Simulation summary

r2SCAN gives the Ag<sub>3</sub>CuNiBa<sub>5</sub>(010) surface (Cmc2<sub>1</sub>, orthorhombic) (no spin) an E<sub>surf</sub> of 0.27 J m-2.

the study of a defect (r²SCAN, against HSE06's band edges) predicts that a H<sub>i</sub> center in TiLaSbO<sub>6</sub> (P312, trigonal) has an E<sub>f</sub>(H_i⁺) at the VBM referenced to H<sub>2</sub>(g) of -2.76 eV.

HSE06 gives a 2:1 mixed CH<sub>3</sub>/SiH<sub>3</sub> monolayer on +0.5% strained Ge(111) an ionisation potential I<sub>p</sub> of 4.13 eV.

RPBE predicts that Au<sub>2</sub>Ba (P6/mmm, hexagonal) (compare: mixture) has a volume calculated with the RPBE functional of 30.54 Å³/atom and an E<sub>form</sub> (GGA-RPBE) of -0.785 eV atom⁻¹. Experiment gives it a volume of 27.44 Å³/atom (diffraction).

r2SCAN gives Sr<sub>2</sub>BN<sub>2</sub>Br (R-3m, rhombohedral) an enthalpy of formation of -1.61 eV atom⁻¹.

r2SCAN predicts that Y10Mg11In12O44 (P-1) has an enthalpy of formation of -2.78 eV atom⁻¹.

the study of a defect (r²SCAN+rVV10, against HSE06's band edges) gives a H<sub>i</sub> center in BaP<sub>3</sub> (C2/m, monoclinic) a formation energy of the defect with the Fermi level at mid-gap, under growth conditions that favour it of 0.98 eV.

r²SCAN+rVV10 predicts that VZrGe (I4/mmm, tetragonal) has a calculated density of 7.00 g/cm^3, a ΔE vs. competing phases of -82 meV atom⁻¹, an atomisation energy per atom of 5.77 eV atom⁻¹ and a DOS at the Fermi level of 0.34 per eV per atom.

PBE gives the H<sub>3</sub>C–Si–O–Si(NH)–CH<sub>3</sub> surface dimer a strain and steric energy penalty of 1.25 eV per dimer and an ionisation energy I of 3.98 eV.

the study of a defect (r²SCAN+rVV10, against HSE06's band edges) predicts that a H<sub>i</sub> center in RhAgRb<sub>2</sub>Cl<sub>6</sub> (P-3m1, trigonal) has an E<sub>f</sub>(H_i⁺, E<sub>F</sub> = E<sub>VBM</sub>) of 0.34 eV and a formation energy of the defect with the Fermi level at mid-gap, under growth conditions that favour it of 1.59 eV.

r²SCAN+rVV10 gives SnBiYTe<sub>4</sub> (P2<sub>1</sub>/m, monoclinic) an atomic volume of 35.7 Å³/atom.

r2SCAN gives the CuSrBaSi(001) surface (Pmmn, orthorhombic) an E<sub>surf</sub> of 0.29 J m-2.

r²SCAN+rVV10 predicts that the ThPt<sub>3</sub>S<sub>4</sub>(211) surface (Pm-3n, cubic) has an E<sub>surf</sub> of 1.01 J m-2.

r2SCAN predicts that Sm2MgCF4 (R-3m) has a calculated density of 6.23 g/cm^3.

r2SCAN predicts that hexagonal BN has an ion-clamped dielectric constant (r²SCAN) of 3.84. As measured, it has an electronic permittivity of 4.95 (hexagonal (hBN), in the basal plane, optical measurements).

r²SCAN+rVV10 predicts that Cu<sub>3</sub>I<sub>2</sub>Cl (P2<sub>1</sub>/c, monoclinic) has a calculated density of 5.52 g/cm^3 and an atomisation energy per atom of 3.05 eV atom⁻¹.

PET-MAD (on structures that it relaxed, not DFT) predicts that the Co<sub>3</sub>Tc<sub>3</sub>CaP<sub>4</sub>(20-21) surface (P-6m2, hexagonal) has an E<sub>a</sub>(N<sub>2</sub>(g) dissociative adsorption, MLIP//MLIP) of 0.08 eV and a ΔE‡(N<sub>2</sub>* dissociation, MLIP//MLIP) of 1.36 eV.

r2SCAN gives In<sub>2</sub>Pd (Fm-3m, cubic) a calculated density of 8.53 g/cm^3, a ΔE vs. competing phases of 8 meV atom⁻¹, an atomisation energy per atom of 3.44 eV atom⁻¹ and a DOS at the Fermi level of 0.37 per eV per atom.

HSE (33% exact exchange) with PBEsol spin-orbit shift predicts that ZnTe, doped with 10^19.42 cm⁻³ As and 10^20.7 cm⁻³ S, grown at 1000 °C with anion share 0.37 has an acceptor depth of 0.0481 eV.

r2SCAN gives the Ni<sub>12</sub>Mo<sub>5</sub>Li<sub>2</sub>(010) surface (Immm, orthorhombic) (no spin) an E<sub>vac</sub> − E<sub>F</sub> of 3.33 eV.

VASP (PBEsol with hybrid band edges) predicts that InSe–GaSe alloy (20% GaSe) doped with Cd to 10^16.7 cm⁻³ and grown at 650 °C at anion share 1 (remark: an upper limit) has a log10 hole carrier concentration (cm-3) of 0.0000.

PBE-D3(BJ) gives zeolitic SiO<sub>2</sub> (framework code ATS, P = 6 bar, T = 340 K) a framework energy above the quartz analogue of 10.2 kJ/mol per T.

HSE (33% exact exchange) defect calculations gives magnesium-doped InP with a dopant concentration of 10^17.05 cm⁻³, annealed at 600 °C after growth at 800 °C, an anion share of 0.7 and a hydrogen partial pressure of 10^−4 bar an acceptor depth of 0.0331 eV.

HSE06 gives MgAgAs-type SnAuLu a calculated bandgap energy of 0.14 eV.